Computed values

cubic RbPbI3 (Pm-3m) | r2SCAN+rVV10 | maximum eigenvalue of the hole effective-mass tensor: 0.15 m_e | energy separation between the highest and second-highest valence bands at the VBM k-point: 1.11 eV | smallest vertical gap to the next band up among states near the conduction band edge: 0.00 eV | minimum energy spacing between the highest and second-highest valence bands near the band edge: 1.01 eV
CsPbBr3 (No. 63) | r2SCAN+rVV10 | maximum eigenvalue of the hole effective-mass tensor: 1.13 m_e | energy separation between the highest and second-highest valence bands at the VBM k-point: 0.51 eV | smallest vertical gap to the next band up among states near the conduction band edge: 0.03 eV | minimum energy spacing between the highest and second-highest valence bands near the band edge: 0.39 eV; vs experiment: CsPbBr3 (Pnma): hole mass 0.26 m_e (angle-resolved photoelectron spectroscopy)